[SevenNet-l3i5 (machine-learned potential)] ordered Sn0.25Si0.75O2 (#5), at a pressure of 9 GPa: volume = 12.0 Å³/atom
[DFT-r2SCAN] TiTaO4 (#113): volume = 11.4 Å³/atom
[DFT-r2SCAN] Pt5NiGe3Si (Amm2): volume = 15.4 Å³/atom
[MACE-MPA-0 (machine-learned potential)] W6AlSiC4 (#187), uniaxial strain ∥ [1-100]: -2%: volume = 11.9 Å³/atom
[PET-OMat-S (machine-learned potential)] In2ScGaO6 (#146): volume = 12.1 Å³/atom
[MACE-MPA-0 (machine-learned potential)] HfZr2O6 (#71): volume = 11.3 Å³/atom
[PBE+D3(BJ)] ordered SnS0.5Se1.5 (#156): volume = 23.7 Å³/atom
[SevenNet-0 (machine-learned potential)] Si4C3 (#166): volume = 11.7 Å³/atom
[DFT-PBEsol] praseodymium sesquioxide (#164), uniaxial strain ∥ [0001]: +1%: volume = 14.6 Å³/atom [experimental value: unstrained Pr2O3 (P321): volume = 15.40 Å³/atom (diffraction)]
[GFN1-xTB (tight binding)] ordered In0.4Ga0.6P (#160), at a pressure of 2 GPa: volume = 23.1 Å³/atom
[DFT-r2SCAN] Mn3Ni (#221) (remark: doubtful): volume = 10.3 Å³/atom
[PW91] lead dihydride (#62): volume = 17.9 Å³/atom
[DFT-r2SCAN] In4ScAlAs5N (#156): volume = 25.2 Å³/atom
[DFT-PBEsol] Ti2TaWN4 (P3m1): volume = 10.0 Å³/atom
[DFT-PBE] AlLuO3 (#156): volume = 12.5 Å³/atom
[DFT-PBEsol] Sr2HfSnO6 (P4/mmm), at 6 GPa: volume = 13.1 Å³/atom
[DFT-PBEsol] yttrium nickel borocarbide (#139): volume = 10.6 Å³/atom
[MACE-MPA-0 (machine-learned potential)] Ga2Al2P3As (R3m): volume = 21.4 Å³/atom
[DFT-PBEsol] Heusler MoCo2Si (#225): volume = 11.9 Å³/atom
[MACE-MPA-0 (machine-learned potential)] In3N2P (#8): volume = 19.0 Å³/atom
[PET-OMat-S (machine-learned potential)] Na4Zn2CS2 (P4/mmm): volume = 19.3 Å³/atom
[WC] MoSi2C3 (#156), +1% (0001) biaxial strain: volume = 11.4 Å³/atom
[optB88-vdW] GeSSe (#10): volume = 22.1 Å³/atom
[PET-OMat-S (machine-learned potential)] Ta5W2C7 (#166), uniaxial strain ∥ [1-100]: +1%: volume = 11.1 Å³/atom
[CHGNet 0.3.0 (machine-learned potential)] Ba2Sb2O5 (P21/c), +2% biaxial strain in the (001) plane: volume = 19.8 Å³/atom
[PET-MAD-S 1.6+D3(BJ) (machine-learned potential)] K2NaGaAs2 (#72): volume = 26.5 Å³/atom [experimental value: volume = 27.31 Å³/atom (diffraction)]
[DFT-r2SCAN] Y2Re4SiGeC2 (#38): volume = 15.8 Å³/atom
[DFT-PBEsol] ordered InP0.5As0.5 (#156): volume = 26.7 Å³/atom
[DFT-PBE] Au2GaAlS4 (I-4): volume = 21.5 Å³/atom
[revPBE] scandium aluminate (#155): volume = 10.5 Å³/atom [experimental value: ScAlO3 (Pnma): volume = 9.30 Å³/atom (diffraction)]
[SevenNet-0 (machine-learned potential)] Cs2NaFeF6 (#225), -3% (001) biaxial strain: volume = 17.1 Å³/atom [experimental value: unstrained Cs2NaFeF6 (Fm-3m): volume = 16.68 Å³/atom (diffraction)]
[PET-OMAD-S (machine-learned potential)] Zr3WN4 (#187): volume = 11.2 Å³/atom